Calculated properties

zinc-blende MgSe (space group F-43m)
functional: GLLB-SC
calculated band gap E_g: 5.0 eV
measured: band gap = 4.0 eV (zincblende)

trigonal PbSiN2 (space group P3m1, no. 156), isolated sheet, 3-layer slab
functional: PBE+D3(BJ)
calculated band gap E_g: 0.0 eV

tetragonal BiYO2Te (space group I4mm, no. 107)
functional: rev-vdW-DF2
calculated band gap E_g: 1.0 eV

orthorhombic ordered InSe0.5S0.5 (space group Pmn21, no. 31), (100) facet, film 8.2 angstroms in thickness
functional: r2SCAN meta-GGA
calculated band gap E_g: 1.7 eV

wurtzite aluminum nitride (space group P63mc, no. 186)
functional: AM05
calculated band gap E_g: 4.2 eV
measured: band gap = 6.2 eV (adamantine, 300 K)

orthorhombic SnSi2C3 (space group Imm2, no. 44), (100) facet, film 9.7 angstroms in thickness
functional: rSCAN
calculated band gap E_g: 0.5 eV

trigonal ordered Al0.5Ga0.5As (space group P3m1, no. 156), (11-20) facet, film 16.0 angstroms in thickness
functional: HSE06@PBE
calculated band gap E_g: 1.7 eV

wurtzite ZnO (space group P63mc), (10-10) surface, 5.6 Å film
functional: HSE06@PBE
calculated band gap E_g: 3.0 eV
measured: bulk ZnO (P63mc): band gap = 3.2 eV (bulk)

monoclinic BaSeS (space group Cc, no. 9)
functional: r2SCAN meta-GGA
calculated band gap E_g: 1.4 eV

trigonal Al6SbAs5 (space group P31m, no. 157), (10-10) facet, film 18.3 angstroms in thickness
functional: SCAN
calculated band gap E_g: 1.6 eV

δ-gallium(II) selenide (space group P63mc, no. 186)
functional: HSE06@PBE
calculated band gap E_g: 1.5 eV
measured: GaSe (P63mc): band gap = 3.0 eV (film, 2 layers, 77 K, scanning tunnelling spectroscopy)

alpha-cristobalite SiO2 (space group P43212)
functional: HSE06@PBE
calculated band gap E_g: 7.4 eV
measured: SiO2 (α-quartz, P3121): band gap = 8.9 eV